Calculated properties

HSE06@PBE run on Cd2SSe (P3m1), +2.25% (11-20) biaxial strain, out-of-plane dimension fixed finished: theoretical minimum vertical band gap = 1.396 eV
PET-OMAD-S (machine-learned potential) run on Tl3Mg (P63/mmc), uniaxial strain ε = -1.5% along [11-20] finished: energy relative to the unstrained structure = 0.346 meV atom⁻¹, longitudinal stress in uniaxial tension (+) or compression (−) = -0.302 GPa
PET-OMAD-S (machine-learned potential) run on WPO5 (Pnma), uniaxial strain ε = +2% along [010] finished: volume = 14.3 Å³/atom; vs measured: unstrained WPO5 (Pna21): volume 13.67 Å³/atom (diffraction)
DFT (r2SCAN) run on Cs3As (cesium arsenide) (P63/mmc) finished: volume = 47.1 Å³/atom; vs measured: Cs3As (P63cm): volume 46.77 Å³/atom (293 K, diffraction)
PBE+SOC run on BaY2Zr (P-6m2) (remark: doubtful) finished: mean Fermi velocity ⟨vF⟩ = 2.384 10⁵ m/s
DFT (PBE) run on Nb5CrRu10C4 (P4/m) finished: heat of formation = -0.02 eV atom⁻¹
DFT (PBEsol) run on In4PAsSb2 (R3m), under biaxial strain of +1% in the (0001) plane finished: energy relative to the unstrained structure = 1.847 meV atom⁻¹, average in-plane stress (σxx + σyy)/2 (tensile > 0) = 0.960 GPa
DFT (PBE) run on Fe6PtNi5 (P4/mmm) finished: net magnetization = 1.65 μB per atom
DFT (r2SCAN) run on Re3Fe3Pt2 (Amm2) finished: electronic density of states near the Fermi level (within about 0.2 eV) = 0.790 states/eV per atom, spin polarization near the Fermi level = -7.28 %, highest spin moment of any atom = 2.558 Bohr magnetons
DFT (PBE) run on ZrAs (Fm-3m), +1% biaxial strain in the (001) plane (remark: doubtful) finished: energy relative to the unstrained structure = 3.294 meV atom⁻¹
DFT (PBE) run on α-alane (aluminum hydride), pressurized to 4.5 GPa finished: relative volume variation = -11.33 %
WC run on Cu2InGaO4 (P-3m1) finished: lowest zone-centre optic mode frequency (negative when imaginary) = 37.92 cm-1